First-principles data

- copper bismuth titanium sulfide CuBiTiS4 [#74]: DFT (r2SCAN) (remark: without LO-TO splitting) highest zone-center phonon frequency 340 cm⁻¹
- CuC2N3 [#63], ε_biax = +2% in the (010) plane: DFT (LDA) (remark: doubtful: it relaxed to a cell whose proportions differ from the given one's by over 8%; without LO-TO splitting) highest zone-center phonon frequency 2405 cm⁻¹ [lab value: unstrained CuC2N3 (Cmcm): highest zone-centre phonon 2294 cm⁻¹ (powder, Raman and infrared spectroscopy)]
- Tl2O2ClI [#25], ε_biax = +2.4% in the (001) plane: r2SCAN+D3(BJ) (remark: without LO-TO splitting) highest zone-center phonon frequency 505 cm⁻¹
- SiP [#166], at p = 1.5 GPa: r2SCAN+D3(BJ) (remark: without LO-TO splitting) highest zone-center phonon frequency 571 cm⁻¹ [lab value: SiP (Cmc21) at ambient pressure: highest zone-centre phonon 554 cm⁻¹ (polarised Raman)]
- BeHg3S4 [I-42m], -0.5% biaxial strain in the (001) plane: hybrid DFT (HSE06) (remark: without LO-TO splitting) highest zone-center phonon frequency 498 cm⁻¹
- AlBN2 [#26], ε_biax = -2.4% in the (100) plane: DFT (r2SCAN) (remark: without LO-TO splitting) highest zone-center phonon frequency 1073 cm⁻¹
- MgHfZrZn intermetallic [#99]: DFT (PBEsol) (remark: without LO-TO splitting) highest zone-center phonon frequency 234 cm⁻¹
- K2ZnZrS4 [P2/m]: DFT (LDA) (remark: without LO-TO splitting) highest zone-center phonon frequency 336 cm⁻¹
- YIr2GeP [I4mm]: PET-OMat-S (machine-learned potential) (remark: without LO-TO splitting) highest zone-center phonon frequency 400 cm⁻¹
- WNbC2 [Pmm2], on the lattice of WMoC2: DFT (r2SCAN) (remark: without LO-TO splitting) highest zone-center phonon frequency 696 cm⁻¹
- strontium aluminum bismuth oxide Sr2AlBiO6 [#87]: PET-MAD-S 1.6 (machine-learned potential) (remark: without LO-TO splitting) highest zone-center phonon frequency 740 cm⁻¹
- MgHg2Zn3S6 [P3m1]: DFT (PBEsol) (remark: without LO-TO splitting) highest zone-center phonon frequency 381 cm⁻¹
- CdI2-type SiS2, uniaxial strain ∥ [11-20]: -0.5%: rVV10 (remark: without LO-TO splitting) highest zone-center phonon frequency 544 cm⁻¹ [lab value: unstrained SiS2 (bulk chain structure of edge-sharing tetrahedra, Ibam): highest zone-centre phonon 630 cm⁻¹ (Raman)]
- SrCaYAgSe4 [#10], ε_biax = -0.8% in the (001) plane: DFT (r2SCAN) (remark: without LO-TO splitting) highest zone-center phonon frequency 233 cm⁻¹
- MgTaCu2 [Fm-3m]: DFT (r2SCAN) (remark: without LO-TO splitting) highest zone-center phonon frequency 302 cm⁻¹
- calcium magnesium sulfide Ca2MgS3 [#164]: DFT (LDA) (remark: without LO-TO splitting) highest zone-center phonon frequency 355 cm⁻¹
- Mg2Nb2O7 [C2/m]: DFT (r2SCAN) (remark: without LO-TO splitting) highest zone-center phonon frequency 923 cm⁻¹
- lithium hafnium iridium germanide LiHfIrGe [#216], shear strain of +1.5% between the [001] and [110] directions: DFT (r2SCAN) (remark: without LO-TO splitting) highest zone-center phonon frequency 402 cm⁻¹
- Al4SbBi3 [#215]: PET-OMAD-S (machine-learned potential) (remark: without LO-TO splitting) highest zone-center phonon frequency 316 cm⁻¹
- ScAsO4 [#88]: DFT (PBEsol) (remark: without LO-TO splitting) highest zone-center phonon frequency 786 cm⁻¹
- zirconium telluride ZrTe [#129], ε_biax = +2.4% in the (001) plane: vdW-DF3-opt1 (remark: without LO-TO splitting) highest zone-center phonon frequency 181 cm⁻¹
- scandium yttrium nitride ScYN2 [#129]: DFT (LDA) (remark: without LO-TO splitting) highest zone-center phonon frequency 620 cm⁻¹
- MgCd2ZnSSe3 [#6]: PET-OMAD-S (machine-learned potential) (remark: without LO-TO splitting) highest zone-center phonon frequency 305 cm⁻¹
- barium lanthanum copper oxide BaLaCuO4 [#107], ε_biax = +3% in the (001) plane, all other strains zero: DFT (r2SCAN) (remark: without LO-TO splitting) highest zone-center phonon frequency 477 cm⁻¹
- rubidium sodium phosphide Rb2NaP [#194], ε_biax = -1.5% in the (0001) plane: hybrid DFT (HSE06) (remark: without LO-TO splitting) highest zone-center phonon frequency 182 cm⁻¹
- TaZrS3Te [#156]: r2SCAN+D3(BJ) (remark: without LO-TO splitting) highest zone-center phonon frequency 371 cm⁻¹
- 1T-HfSe2 [#164], shear strain of +3.6% between the [1-100] and [11-20] directions: r2SCAN+D3(BJ) (remark: without LO-TO splitting) highest zone-center phonon frequency 223 cm⁻¹
- ScZrRuCo [F-43m]: hybrid DFT (HSE06) (remark: doubtful: a missing or small moment may come from starting with too little spin, or none; without LO-TO splitting) highest zone-center phonon frequency 267 cm⁻¹
- TiS2 [R3m], on the lattice of TiSe2: rVV10 (remark: without LO-TO splitting) highest zone-center phonon frequency 339 cm⁻¹
- PtCu2Ga intermetallic [#123]: DFT (LDA) (remark: doubtful: differences from other cells or methods may come from unequal k-meshes, smearings or other settings; without LO-TO splitting) highest zone-center phonon frequency 240 cm⁻¹
- TiIrCoAl intermetallic [#216]: DFT (PBEsol) (remark: without LO-TO splitting) highest zone-center phonon frequency 330 cm⁻¹
- cadmium bismuth nitride CdBi3N [#221]: AM05 (remark: without LO-TO splitting) highest zone-center phonon frequency 74 cm⁻¹